Simulation summary

When ScHfO2Br2 (Pmm2) is calculated with HSE06+D3, the total magnetic moment per atom is 0.00 Bohr magnetons per atom. We ran DFT-r2SCAN on CaBaSiSe₂S₂ (Pnma) and found that its mass density is 3.55 g cm⁻³ and its cohesive energy (E_coh) is 4.52 eV per atom. We ran DFT-r2SCAN on Mg8Os3SnH18 (Pm-3m) and found that its mass density is 5.09 g cm⁻³, its energy relative to the most stable decomposition products is 3 meV atom⁻¹ and its cohesive energy (E_coh) is 3.16 eV per atom. We ran DFT-r2SCAN on MoS2: monolayer MoS2 with 1 C and 1 H added, and 3 S removed, structure 4b0245 and found that its energy relative to the starting structure is -0.11 eV. When 3C-SiC grown at T = 1800 °C with anion share 1 and doped with Ga to a concentration of 10^18.05 cm^-3 is calculated with r²SCAN, the common logarithm of the number of holes per cubic centimeter is 17.80, the acceptor depth is 0.123 eV and the log10 of the compensating charge concentration in cm⁻³ is 13.3. We ran DFT-r2SCAN on Zn₂Ni₄Sc (P4₂/mnm) and found that its mass density is 7.48 g cm⁻³, its cohesive energy (E_coh) is 3.89 eV per atom and its total DOS at the Fermi energy is 0.712 per eV per atom. When Ag₂Pd₈CAs (P4/mmm) is calculated with DFT-r2SCAN, the total magnetic moment per atom is 0.00 Bohr magnetons per atom. When a (101) slab of RhSrGe (Pnma) is calculated with DFT-r2SCAN, the work function φ is 2.10 eV. When Ca₃BN₃ (P4/mmm) is calculated with the study of doping limits (r²SCAN, against HSE06's band edges), the p-type pinning energy relative to the VBM is -0.10 eV and the n-type doping limit below the CBM is -0.81 eV. In the lab, Al2ZnO4 (Fd-3m) shows a volume of 9.44 Å³/atom (diffraction). We ran DFT-r2SCAN on gahnite (Al₂ZnO₄) and found that its volume is 9.4 Å3/atom. When a (10-10) slab of hexagonal delafossite CuYO₂ is calculated with r²SCAN+rVV10, the IP is 4.87 eV. Experiment gives LiGe2N3 (Cmc21) a band gap of 4.16 eV. We ran DD-RSH-CAM with spin-orbit coupling on LiGe₂N₃ (Cmc2₁) and found that its calculated E_gap is 5.07 eV. Measurements on AlCo2Tb2 (Immm) find an ordered moment of 8.86 μB (for Tb, give or take 0.15, at 2 K, by neutron diffraction, on a polycrystal). We ran DFT-r2SCAN on AlCo₂Tb₂ (Immm) (remark: 4f moments left out) and found that its highest magnetic moment on any atom is 1.19 Bohr magnetons, its magnetisation μ0M is 0.00 T, its Fermi-level spin polarization magnitude is 0.0 % and its ferromagnetic stabilization energy relative to the lowest competing magnetic order is -11 meV per magnetic atom. When Nb₂CuKS₄ (P3m1) is calculated with DFT-r2SCAN, the volume is 18.2 Å3/atom. We ran r²SCAN+rVV10 on LiRbS (P4/nmm) and found that its total magnetic moment per atom is 0.00 Bohr magnetons per atom. We ran CCSD(T) embedded in MP2 and periodic PBE-D3 on the H₂O/MgO(001) adsorption system at a substrate strain of +0.5% and found that its E_bind is 0.583 eV.